Formula & Symmetry & Case & lab value & Theory & Remark & Theoretical band gap [eV] \\
\hline
SnHfCd4O8 & P2/m & - & - & DFT (PBEsol) & - & 0.72 \\
MgGeN2 & R3m & - & MgGeN2 (Pna21): band gap 4.28 eV (film, optical transmittance) & DFT (r2SCAN) & - & 0.61 \\
HfZrCl6 & P312 & at 3 GPa & - & DFT (r2SCAN) & - & 0.00 \\
GaLiSiO4 & C2/m & - & - & DFT-LDA & - & 3.50 \\
B2NP & P-6m2 & - & - & PBE+D2 & - & 0.00 \\
ordered Hg0.25Zn0.75S & P-4m2 & (001) biaxial strain, ε = -2.4% & - & HSE06@PBE & - & 2.24 \\
SnTiPbBaO6 & P4_2/mmc & - & - & RPBE & - & 2.76 \\
TaZrHf2Se8 & P2/m & +0.5% strain applied along the [010] axis & - & DFT-LDA & - & 0.00 \\
platinum(IV) sulfide (PtS2) & P-3m1 & - & band gap 0.95 eV & r2SCAN+rVV10 & doubtful: it relaxed to a cell whose proportions differ from the given one's by over 8% & 0.78 \\
AlGa2PAs2 & C2 & (001) biaxial strain, ε = +1.5% & - & HSE06@PBE & - & 1.87 \\
trigonal selenium & P3_221 & (10-10) biaxial strain, ε = -3.6% & unstrained Se (hexagonal selenium, P3121): band gap 1.8 eV (quoted experimental value) & vdW-DF-cx & - & 0.27 \\
SnCdLu & F-43m & - & - & optB88-vdW & - & 0.00 \\
SnNiCu2 & Pm & - & - & DFT (PBEsol) & - & 0.00 \\
AlInScN3 & I4mm & uniaxial [110] strain of +2%, laterally clamped & - & DFT-LDA & - & 0.82 \\
BiRb3SbCl9 & P3m1 & at the lattice parameters of Cs3BiSbCl9 & - & HSE06@PBE & - & 3.54 \\
zincblende aluminium phosphide & F-43m & (110) biaxial strain, ε = -1.2% & unstrained AlP (zincblende, F-43m): band gap 2.45 eV (298 K, indirect) & GW (G₀W₀@PBE) & - & 2.25 \\
CuAu-ordered GaAs0.5P0.5 & - & +3% equibiaxial strain in (001), other strain components zero & unstrained GaAs0.5P0.5 (alloy, F-43m): band gap 2.05 eV & DFT-LDA & doubtful: the gap is so narrow that the bands may be crossed or inverted & 0.09 \\
baddeleyite (zirconium dioxide) & - & - & band gap 5.5 eV & WC & - & 3.49 \\
HgNiF3 & Pm-3m & - & - & DFT (PBEsol) & - & 0.00 \\
BiSb3Se3Te3 & R3m & (001) biaxial strain, ε = +0.8% & - & hybrid DFT (HSE06) & doubtful: the step to a band edge, which was taken from another method's bands, may not hold here & 0.25 \\
NiCoMn2P2 & P2_1/m & [001]–[010] shear strain: +3% & - & DFT (PBEsol) & - & 0.00 \\
BYNO (Ba2YNbO6) & Fm-3m & - & band gap 3.8 eV (powder, diffuse reflectance) & RPBE & - & 3.09 \\
Cu3AgO2 & Cmce & (001) biaxial strain, ε = +2% & - & r2SCAN+D3(BJ) & - & 0.76 \\
Nb6AsP5 & Cm & +2% uniaxial strain along [001] & - & DFT (PBEsol) & - & 0.00 \\
LiC & Immm & - & - & GW (G₀W₀@PBE) & - & 5.47 \\
TiAlHf2C4 & Pmmm & - & - & WC & - & 0.00 \\
Sc2CaSi2 & P4mm & - & - & hybrid DFT (HSE06) & - & 0.70 \\
ordered CuIn0.5Ga0.5O2 & P-3m1 & +2.4% equibiaxial strain in (0001), other strain components zero & - & PBEsol+U & - & 0.45 \\
Zn2AgMg & Fm-3m & pressure: 4 GPa & - & DFT (PBEsol) & - & 0.00 \\
ordered W0.5Mo0.5Se1.5Te0.5 & P3m1 & -3% strain applied along the [1-100] axis & - & HSE06@PBE & - & 0.99 \\
PdCo & R-3m & at the lattice parameters of CoCu & unstrained Pd0.5Co0.5 (alloy): band gap 0 eV (metallic, no gap) & rSCAN & - & 0.00 \\
lanthanum yttrium oxide (LaYO3) & P3m1 & - & - & DFT (PBEsol) & - & 3.99 \\